cesium hexafluorobromate [R-3m], +0.75% equibiaxial strain in (11-20)
functional: HISS+SOC
remark: without LO-TO splitting
ω_max(Γ): 620 cm^-1
lab value: unstrained CsBrF6 (R-3): highest zone-centre phonon = 562 cm⁻¹ (powder, Raman)